Calculations on orthorhombic TiCrSi (Pnma, No. 62) with DFT-r2SCAN yield a Ti-site V_zz of 0.66 ×10²¹ V/m², an EFG asymmetry (Ti) of 0.38, a magnitude of e²qQ/h at the Ti site of 3.94 MHz, a highest Ti NQR frequency of 0.831 MHz, a Cr-site V_zz of 2.11 ×10²¹ V/m² and an EFG asymmetry (Cr) of 0.86. Calculations on Hf3Fe2Ru (P4/mmm) with DFT-r2SCAN yield an unscreened plasma frequency of 3.40 eV, a r.m.s. Fermi speed of 5.52 ×10⁵ m/s, a figure of merit ρ_0λ of 24.2 ×10⁻¹⁶ Ω m², an ω_p,min of 3.02 eV, a maximum Drude plasma frequency of 3.58 eV and a resistivity–mean free path product along the best axis of 22.0 ×10⁻¹⁶ Ω m². Calculations on monoclinic ZrPd2Pt8 (C2/m, No. 12) with DFT-r2SCAN yield a theoretical electronic band gap E_g with SOC included of 0.00 eV. Calculations on orthorhombic Ca2ZnBi2 (Ibam, No. 72) with r2SCAN+rVV10 yield a lightness in the CIE L*a*b* color space of 73, a CIELAB a* of 0.00, a CIELAB b* (+ yellow, − blue) of -2 and a CIELAB chroma C* of 2. With DFT-r2SCAN, we obtain for rhombohedral MoPd2Au (R3m, No. 160) an average volume of molybdenum atoms by Bader partitioning of 14.1 Å^3, an average volume of palladium atoms by Bader partitioning of 15.6 Å^3 and an average volume of gold atoms by Bader partitioning of 17.5 Å^3. Calculations on triclinic KSb2(PO4)(SO4)2 (P-1, No. 2) with DFT-r2SCAN yield a volume of 14 A^3/atom. Calculations on monoclinic RbTl2SeF (P21/m, No. 11) with r2SCAN+rVV10 yield a hole effective mass along the b axis of 0.31 m0, a hole effective mass along the a axis of 0.37 m0 and an effective hole mass along the ab-plane normal of 14 m0. With DFT-r2SCAN, we obtain for hexagonal Sc6CuSb2 (P-62m, No. 189) a ρλ along the worst axis of 50.6 ×10⁻¹⁶ Ω m² and a transport spin polarization P_t of 52 %. With DFT-r2SCAN, we obtain for tetragonal La2CoGaC (P4/mmm, No. 123) a C-site V_zz of -2.95 ×10²¹ V/m² and an EFG asymmetry (C) of 0.00. With DFT-r2SCAN, we obtain for Mg5AuIn4 (P4/mmm) an ε_2^inter(3 eV) of 6.0 and an ε_2^inter(5 eV) of 1.3. With DFT-r2SCAN, we obtain for rhombohedral Eu2Re6S11 (R-3c, No. 167) a Eu-site V_zz of -8.82 ×10²¹ V/m², an EFG asymmetry (Eu) of 0.00, a magnitude of e²qQ/h at the Eu site of 193 MHz, a highest Eu NQR frequency of 57.8 MHz, a Re-site V_zz of 9.73 ×10²¹ V/m² and an EFG asymmetry (Re) of 0.48. Calculations on tetragonal WCo5Al4 (P4/mmm, No. 123) with DFT-r2SCAN yield a ρλ along the worst axis of 37.4 ×10⁻¹⁶ Ω m². With DFT-r2SCAN, we obtain for orthorhombic BiAsO4 (Cmcm, No. 63) a hole effective mass along the a axis of 0.65 m0, a hole effective mass along [001] of 0.68 m0 and a hole effective mass along the b axis of 4.0 m0. With DFT-r2SCAN, we obtain for Zr7Ni10 (Cmce) a real permittivity ε′ at 633 nm of -1.0 and an imaginary part of the dielectric constant at a wavelength of 633 nm of 20. With DFT-r2SCAN, we obtain for orthorhombic Y3InGe2 (Pnma, No. 62) a 4s orbital population per Ge atom (occupied states) of 1.3, an occupied Ge 4s band center relative to the Fermi level of -8.65 eV, a 4p orbital population per Ge atom (occupied states) of 3.1 and an occupied Ge 4p band center relative to the Fermi level of -2.49 eV. With DFT-r2SCAN, we obtain for monoclinic Rb2Nb3O5Cl7 (C2/c, No. 15) a compression modulus of 34 GPa. With r2SCAN+rVV10, we obtain for trigonal Cu3Bi (P-3m1, No. 164) a lightness in the CIE L*a*b* color space of 85, a CIELAB a* of 3, a CIELAB b* (+ yellow, − blue) of 11 and a CIELAB chroma C* of 11. Calculations on monoclinic C12H14Br2SiZr (C2/c, No. 15) with r2SCAN+SOC yield a valence-band spin splitting of 0.00 meV, a valence-band spin-splitting coefficient α of 0.00 eV Å, a conduction-band spin splitting Δ_c of 0.00 meV and a CB spin-splitting coefficient α of 0.00 eV Å. Calculations on orthorhombic BaZrTe3 (Pnma, No. 62) with r2SCAN shifted to the HSE06 gap+SOC yield an index of refraction along a at a wavelength of 589 nm of 3.33, a refractive index along the b axis at 589 nm of 3.99 and a refractive index along the c axis at 589 nm of 3.59. With DFT-r2SCAN, we obtain for hexagonal Zr5Sn3 (P63/mcm, No. 193) a N(E_F) including spin-orbit coupling of 0.49 per eV per atom. With DFT-r2SCAN, we obtain for monoclinic K3SrCm2O6 (C2/m, No. 12) a formation enthalpy with spin-orbit coupling of -2.592 eV/atom and a N(E_F) including spin-orbit coupling of 0.44 per eV per atom. Calculations on tetragonal Ni5Pd3 (P4/mmm, No. 123) with DFT-r2SCAN yield a Ni 3d PDOS at E_F (states/eV/Ni atom) of 1.20 and a Pd 4d PDOS at E_F (states/eV/Pd atom) of 0.68. Calculations on trigonal Mg3Pd4In2 (P-3m1, No. 164) with DFT-r2SCAN yield a shear modulus of elasticity of 28.4 GPa, a Young's modulus of elasticity of 78.1 GPa, a transverse contraction ratio of 0.38, a calculated density of 7.91 g cm⁻³, a bulk modulus (K) of 105 GPa and an elastic anisotropy (universal index) of 11. Measurements on Y2Ge2O7 (P41212) find a volume of 13.02 Å³/atom (diffraction). Calculations on Y2Ge2O7 (P-1) with DFT-r2SCAN yield a volume of 13 A^3/atom.